Simulation summary

tetragonal Br6HfK2 (space group #87) by r²SCAN+rVV10 => enthalpy of formation -1.82 eV/atom
monoclinic CaGeI4 (space group #12) by G0W0 with spin-orbit coupling => calculated electronic band gap 3.47 eV
Ag2MnO2 (space group R-3m) by r2SCAN meta-GGA => maximum on-site magnetic moment 3.00 μ_B, net magnetization 0.00 T, magnitude of the spin polarisation of the Fermi-level density of states 0.0 %, energy change from FM to the most stable non-FM ordering -47 meV per magnetic atom
Cs2CuAs (space group Cmcm) by HSE06 hybrid DFT => calculated electronic band gap 1.72 eV
V2O3F (space group Amm2) by r²SCAN+U => crystallographic density D_x 4.51 g/cm^3, energy relative to competing phases 7 meV atom⁻¹, density of states at the Fermi energy 0.11 per eV per atom [observed: V2O3F (rutile, P42/mnm): density = 4.57 g/cm³ (X-ray density, X-ray cell)]
Pb2ZnWO6 (space group R3) by r2SCAN meta-GGA => crystallographic density D_x 9.69 g/cm^3, energy relative to competing phases 42 meV atom⁻¹, energy of cohesion 5.00 eV/atom
rhombohedral BrTl (space group #160) by r²SCAN+rVV10 => average volume per atom 38.9 Å^3/atom [observed: BrTl (Pm-3m): volume = 31.52 Å³/atom (diffraction)]
orthorhombic Cr2F6K (space group #24) by r²SCAN+U => magnetic moment 0.00 μB per atom
tetragonal Na2O7SrTa2 (space group #139) by r²SCAN+rVV10 => magnetic moment 0.00 μB per atom
orthorhombic F3FeNa (space group #63) by r²SCAN+rVV10 => crystallographic density D_x 3.95 g/cm^3, energy relative to competing phases 27 meV atom⁻¹, energy of cohesion 4.38 eV/atom
tetragonal Cs2HgO2 (space group #139) by HSE06 hybrid DFT => calculated electronic band gap 3.56 eV
tetragonal Ag3NbS4 (space group #121) by vdW-DF-cx => crystallographic density D_x 5.41 g/cm^3, energy relative to competing phases 70 meV atom⁻¹
monoclinic H2SeSi (space group #8) by r²SCAN+D4 => crystallographic density D_x 2.38 g/cm^3, energy relative to competing phases 17 meV atom⁻¹
Pr2CoTiO6 (space group P21/c) by r²SCAN+U (remark: 4f moments left out) => maximum on-site magnetic moment 2.60 μ_B, net magnetization 0.00 T, energy change from FM to the most stable non-FM ordering -4 meV per magnetic atom
hexagonal Cl5Sb (space group #194) by PBE+D3 => enthalpy of formation -0.76 eV/atom
beta-Cr2O7P2 by r2SCAN meta-GGA => average volume per atom 11.7 Å^3/atom [observed: Cr2O7P2 (C2/c): volume = 11.83 Å³/atom (140 K, diffraction)]